## rhombohedral Yb6TaO12 (R-3, no. 148)
MACE-MPA-0 (machine-learned potential) results
remark: doubtful: this method may have relaxed the cell to another structure than the given one
volume: 13.4 Å3/atom

## trigonal Co2Ga2Sn (P-3m1, no. 164)
DFT-PBEsol results
volume: 14.7 Å3/atom

## tetragonal ordered In2.5Ga0.5Te4 (I-4, no. 82), [001] axis strained uniaxially by -1.5%
PET-MAD-S 1.6 (machine-learned potential) results
volume: 32.9 Å3/atom

## orthorhombic Cu2CrSiSe4 (Pmn21, no. 31), ε_biax = +2.4% in the (100) plane
DFT-r2SCAN results
volume: 22.0 Å3/atom

## tetragonal NbIrCuAl (P4/nmm, no. 129)
DFT-r2SCAN results
volume: 14.3 Å3/atom

## tetragonal Ca2CoO2Cl2 (I4/mmm, no. 139)
rev-vdW-DF2 results
volume: 15.7 Å3/atom

## anti-ThCr2Si2-type Dy2BiO2
DFT-PBEsol results
volume: 19.8 Å3/atom

## monoclinic C8H18N2Te4 (C2/m, no. 12), ε_biax = +1.5% in the (100) plane
r²SCAN+D3(BJ) results
volume: 14.0 Å3/atom

## C10H10AuN2Te8 (P-1)
rVV10 results
volume: 17.9 Å3/atom

## trigonal SrPbTeO6 (P312, no. 149)
WC results
volume: 15.2 Å3/atom

## hexagonal Mo2Zn2C (P63/mmc, no. 194)
PET-OMAD-S (machine-learned potential) results
volume: 14.0 Å3/atom

## RbPb2F5 (I4/mmm)
rev-vdW-DF2 results
volume: 18.6 Å3/atom

## orthorhombic La4GeZrO10 (Amm2, no. 38)
MACE-MPA-0 (machine-learned potential) results
volume: 17.3 Å3/atom

## In5Al2N3P4 (R3m)
PET-OMAD-S (machine-learned potential) results
volume: 19.5 Å3/atom

## tetragonal Hf2N (I41/amd, no. 141), [110] axis strained uniaxially by +1.6%
DFT-r2SCAN results
volume: 15.5 Å3/atom

## tetragonal Sc3HfCd4 (P4/mmm, no. 123)
vdW-DF results
volume: 22.3 Å3/atom

## cubic PaRu2In (Fm-3m, no. 225), ε_biax = -1.6% in the (001) plane
DFT-PBEsol results
volume: 17.9 Å3/atom

## orthorhombic RuPdNi2B2 (Fmm2, no. 42), ε_biax = -2.4% in the (010) plane
SevenNet-0 (machine-learned potential) results
volume: 10.2 Å3/atom

## trigonal ordered Si1.5Sn0.5C (P3m1, no. 156), ε_biax = +1.5% in the (0001) plane
DFT-r2SCAN results
volume: 15.7 Å3/atom

## orthorhombic Rb2LiAgBr2Cl2 (Pmm2, no. 25)
PET-OMat-S (machine-learned potential) results
volume: 31.4 Å3/atom

## wurtzite InSb (P63mc)
DFT-r2SCAN results
volume: 35.2 Å3/atom
experiment: InSb (F-43m): volume = 33.98 Å³/atom (diffraction)

## β-HgS (F-43m), +1.2% uniaxial strain along [110]
SevenNet-l3i5 (machine-learned potential) results
volume: 27.2 Å3/atom
experiment: unstrained HgS (F-43m): volume = 25.05 Å³/atom (diffraction)

## monoclinic ordered BaPdSe0.5S1.5 (C2, no. 5)
DFT-PBEsol results
volume: 25.4 Å3/atom

## MgTe (F-43m), -1.5% uniaxial strain along [111]
DFT-HSE06 results
volume: 33.5 Å3/atom
experiment: unstrained MgTe (P63mc): volume = 32.42 Å³/atom (diffraction)